Simulation summary

We ran vdW-DF-cx on V6O (space group P-31m) and found that its density of states within about 0.2 eV of the Fermi energy is 1.419 states/eV per atom. When Pb<sub>4</sub>SnSe<sub>3</sub>Te<sub>2</sub> (space group I4mm, No. 107) (+2% biaxial (001) strain at constant perpendicular cell length) is calculated with r2SCAN meta-GGA, the elastic strain energy is 9.071 meV atom⁻¹ and the mean in-plane stress σ<sub>∥</sub> (positive = tensile) is 2.202 GPa. We ran DFT-LDA on PbSn2ZnTe4 (space group Pmm2) and found that its cell volume per atom is 29 Å^3/atom. We ran SCAN0 on GaSbSe (space group Cm, No. 8) and found that its calculated E<sub>g</sub> is 2.5 eV. When PbZnS2O8 (space group P-3) is calculated with MACE-MPA-0 (machine-learned potential), the cell volume per atom is 13 Å^3/atom. We ran optB86b-vdW on Ga<sub>5</sub>PAs<sub>3</sub>Sb (space group Imm2, No. 44) and found that its calculated lowest direct bandgap is 0.234 eV. We ran HSE06 hybrid DFT on CuMnO2 (space group P-1) and found that its largest single-site spin moment (m<sub>max</sub>) is 3.768 Bohr magnetons. Experimentally, it has an ordered moment of 3.05 μB (triclinic, magnetically ordered, powder, for Mn, earlier neutron diffraction). We ran LDA+SOC on Ga<sub>2</sub>AlN<sub>2</sub>P (space group P3m1, No. 156) and found that its calculated E<sub>g</sub> is 0.0 eV. We ran DFT (PBEsol) on Ga2TeS (space group P4/mmm) and found that its lowest zone-center optical phonon frequency (negative if imaginary) is -128.4 cm⁻¹. We ran DFT (PBEsol) on Ti3TaAl2N2 (space group P-3m1) (-1.5% uniaxial strain along [11-20]) and found that its density of states within about 0.4 eV of the Fermi energy is 0.383 states/eV per atom, its elastic strain energy is 2.787 meV atom⁻¹ and its uniaxial stress σ (positive in tension) is -4.599 GPa. We ran DFT (PBEsol) on BeCd<sub>6</sub>S<sub>7</sub> (space group R3m, No. 160) and found that its E<sub>f</sub> is -0.6 eV per atom. When PbCuO<sub>2</sub> (space group Cmmm, No. 65) is calculated with HSE06 hybrid DFT, the E<sub>f</sub> is -0.5 eV per atom. We ran DFT (PBEsol) on MnMoP<sub>2</sub> (space group P6<sub>3</sub>/mmc, No. 194) (remark: without LO-TO splitting) and found that its highest Γ-point phonon frequency is 417 cm⁻¹. When ScPt<sub>6</sub>Ag (space group P4/mmm, No. 123) is calculated with SevenNet-l3i5 (machine-learned potential), the cell volume per atom is 16 Å^3/atom. We ran r2SCAN meta-GGA on Au<sub>2</sub>CdZn (space group P4/mmm, No. 123) (initial space group Cmmm) and found that its crystal density is 13.64 g/cm^3, its mean nearest-neighbour distance is 2.828 Å, its length of lattice vector a is 4.566 Å, its c-axis lattice parameter is 3.339 Å and its smallest separation between any gold atom and another atom is 2.828 Å. When Ti<sub>2</sub>Co<sub>3</sub>NiSiGe<sub>3</sub> (space group P1, No. 1) (uniaxial strain ∥ [100]: +1%) is calculated with r2SCAN+SOC, the calculated E<sub>g</sub> is 0.0 eV. When BaSrZr<sub>2</sub>O<sub>6</sub> (space group Amm2, No. 38) (+1% equibiaxial strain in (100)) is calculated with mBJ (remark: doubtful: the result may have an error that comes from the set-up or the analysis), the average electron effective mass is 0.68 mₑ. When Y<sub>4</sub>BiSb<sub>3</sub> (space group Cmmm, No. 65) (at a pressure of 4 GPa) is calculated with HSE06 hybrid DFT, the calculated E<sub>g</sub> is 0.0 eV. When K<sub>2</sub>CaPbI<sub>6</sub> (space group Fm-3m, No. 225) (cell parameters taken from K<sub>2</sub>CaPbBr<sub>6</sub>) is calculated with DFT (PBEsol), the direction-averaged hole mass m<sub>h</sub> (harmonic mean) is 0.784 mₑ and the median photon energy of the optical transitions is 5.672 eV. When Sc4RuCo3 (space group P4/mmm) is calculated with DFT (PBEsol), the cell volume per atom is 15 Å^3/atom. When neptunium (space group Pnma, No. 62) is calculated with HSE06 hybrid DFT, the calculated E<sub>g</sub> is 0.0 eV. When it is measured, the band gap is 0 eV (a metal, no gap). When Rb<sub>3</sub>RhO<sub>4</sub> (space group I4/mmm, No. 139) is calculated with vdW-DF2 (remark: doubtful: it includes the strain energy of another functional's geometry), the E<sub>f</sub> is -1.4 eV per atom. When Li<sub>2</sub>MgSi (space group F-43m, No. 216) is calculated with mTASK, the calculated lowest direct bandgap is 3.028 eV. When TiIn<sub>2</sub>AlO<sub>6</sub> (space group R3, No. 146) (+2% equibiaxial strain in (0001)) is calculated with MACE-MPA-0 (machine-learned potential), the elastic strain energy is 8.655 meV atom⁻¹ and the mean in-plane stress σ<sub>∥</sub> (positive = tensile) is 6.066 GPa. When Ge6SSeTe4 (space group Cm) is calculated with MACE-MPA-0 (machine-learned potential) (remark: without LO-TO splitting), the highest Γ-point phonon frequency is 266 cm⁻¹. We ran DFT (PBEsol) on Al4InP2Sb3 (space group Imm2) (+0.75% uniaxial strain along [001]) and found that its cell volume per atom is 26 Å^3/atom. We ran r2SCAN+SOC on Ti<sub>2</sub>Se (space group P6<sub>3</sub>/mmc, No. 194) and found that its density of states within about 0.2 eV of the Fermi energy is 0.660 states/eV per atom. When LaTa<sub>2</sub>Fe<sub>3</sub> (space group P4/mmm, No. 123) (AFM, alternating (110) planes) is calculated with r2SCAN meta-GGA, the density of states within about 0.4 eV of the Fermi energy is 0.640 states/eV per atom and the largest single-site spin moment (m<sub>max</sub>) is 1.028 Bohr magnetons. When Fe<sub>3</sub>Sn (space group P6<sub>3</sub>/mmc, No. 194) (parallel spin alignment) is calculated with PBEsol+SOC, the density of states within about 0.2 eV of the Fermi energy is 0.640 states/eV per atom, the largest single-site spin moment (m<sub>max</sub>) is 2.206 Bohr magnetons and the magnitude of the largest atomic orbital magnetic moment is 0.059 Bohr magnetons. When Fe3Sn (P63/mmc) is measured, the ordered moment is 2.2 μB (for Fe, saturation magnetisation). We ran DFT (PBEsol) on Y<sub>3</sub>Lu<sub>3</sub>Ta<sub>2</sub>O<sub>14</sub> (space group C2, No. 5) and found that its calculated lowest direct bandgap is 3.559 eV. When C6H3Br3 (space group C2/c) is calculated with r2SCAN+D3(BJ), the direction-averaged hole mass m<sub>h</sub> (harmonic mean) is 1.565 mₑ. When Ni2RhAl5 (space group Imm2) is calculated with AM05, the density of states within about 0.2 eV of the Fermi energy is 0.315 states/eV per atom.